La<sub>2</sub>ZnO<sub>2</sub> (I4/mmm); PET-OMat-S (machine-learned potential); Voigt–Reuss–Hill shear modulus 24.00 GPa; Hill-averaged Young's modulus 61.70 GPa; elastic stiffness constant C<sub>11</sub> 95.26 GPa; elastic stiffness constant C<sub>12</sub> 41.74 GPa; elastic stiffness constant C<sub>13</sub> 29.45 GPa; elastic stiffness constant C<sub>33</sub> 57.93 GPa
WNi2 (Immm); SevenNet-0 (machine-learned potential); Voigt–Reuss–Hill shear modulus 67.61 GPa; Hill-averaged Young's modulus 187.7 GPa; Hill-averaged Poisson ratio 0.388; polycrystalline longitudinal sound velocity 5.264 km s⁻¹; S-wave velocity of the polycrystalline material 2.250 km s⁻¹; θ<sub>D</sub>^el 326.4 K
Ga<sub>2</sub>AlN<sub>3</sub> (I-4m2), pressurized to 5 GPa; evGW@r²SCAN; calculated bandgap energy 4.6 eV [lab value: Ga2AlN3 (alloy, P63mc): band gap = 4.09 eV (film, photoluminescence peak)]
Ba<sub>2</sub>LaNbO<sub>6</sub> (C2/m), +2% strain along [100], no Poisson relaxation; DFT-r2SCAN; calculated bandgap energy 3.6 eV
YAu5 (P-62m); DFT-PBEsol; incompressibility 137 GPa
CsIrSe2 (P-3m1); DFT-r2SCAN (remark: without LO-TO splitting); highest-frequency Γ mode without LO–TO splitting 210 1/cm
AgInAt<sub>4</sub> (I-4), (001) in-plane biaxial strain of +1.6%; DFT-r2SCAN; lowest optical-branch frequency at the BZ center (negative for an imaginary mode) 20.50 1/cm; orientationally averaged electronic relative permittivity ε<sub>r</sub>,∞ 4.873; n<sub>avg</sub> (long-wavelength limit, mean over directions) 2.207
CsVTe<sub>3</sub> (C222<sub>1</sub>); DFT (LDA); atomic volume 30 Å3/atom
K<sub>6</sub>Ag<sub>2</sub>IBr<sub>3</sub> (C2); r²SCAN+D4; heat of formation -1.3 eV/atom
BiSb3S4Te2 (Cm); PET-OMat-S+D3(BJ) (machine-learned potential); atomic volume 27 Å3/atom
WV2 (I41/amd); OFR2; electronic density of states near the Fermi level (within about 0.4 eV) 0.635 states/eV per atom
Ti<sub>2</sub>S<sub>4</sub>Br<sub>3</sub>Cl (P1); SevenNet-0+D3(BJ) (machine-learned potential) (remark: without LO-TO splitting); highest-frequency Γ mode without LO–TO splitting 565 1/cm
CsClF<sub>6</sub> (R-3), +1.6% biaxial strain parallel to (0001), zero out-of-plane strain; DFT (LDA); calculated bandgap energy 3.5 eV
BaPdO<sub>3</sub> (P6<sub>3</sub>/mmc); DFT-HSE06; calculated bandgap energy 3.2 eV
Rb2GeAs2 (Ibam); rev-vdW-DF2; average electron effective mass 0.16 m_0
InAgSe<sub>2</sub> (P2/m); DFT-PBEsol; lowest optical-branch frequency at the BZ center (negative for an imaginary mode) 25.32 1/cm
B<sub>2</sub>PN (P-4m2); DFT-r2SCAN (remark: without LO-TO splitting); highest-frequency Γ mode without LO–TO splitting 922 1/cm
InGa6P7 (R3m), -2% biaxial strain in the (0001) plane; DFT-HSE06; calculated minimum vertical band gap 2.145 eV; energy relative to the unstrained structure 10.54 meV/atom; avg. in-plane stress (+ = tension) -4.119 GPa
ScTiRh4Ge4 (Cmmm); TM (remark: doubtful: it includes the strain energy of another functional's geometry); formation energy referenced to the I4/mmm phases of ScRh<sub>2</sub>Ge<sub>2</sub> and TiRh<sub>2</sub>Ge<sub>2</sub> 2.001 meV/atom
Sn<sub>3</sub>Se<sub>4</sub>Te<sub>2</sub> (P3m1); r²SCAN+D3(BJ); lowest optical-branch frequency at the BZ center (negative for an imaginary mode) 16.97 1/cm
InGaB<sub>2</sub>N<sub>4</sub> (I-42m), pressurized to 4.5 GPa; PET-OMAD-S (machine-learned potential); atomic volume 9 Å3/atom
LaZn3Al (I4mm); r²SCAN+rVV10; electronic density of states near the Fermi level (within about 0.2 eV) 0.395 states/eV per atom
ZrTaV10 (C2/m); r²SCAN+SOC; electronic density of states near the Fermi level (within about 0.4 eV) 1.557 states/eV per atom
Hf<sub>2</sub>S<sub>4</sub>BrCl<sub>3</sub> (P1); r²SCAN+D3(BJ); hole effective mass (harmonic mean over directions) 2.143 m_0; Γ-point frequency of the computational cell's topmost phonon branch 554.2 1/cm; formation energy referenced to the P-1 phases of HfS<sub>2</sub>Br<sub>2</sub> and HfS<sub>2</sub>Cl<sub>2</sub> 1.801 meV/atom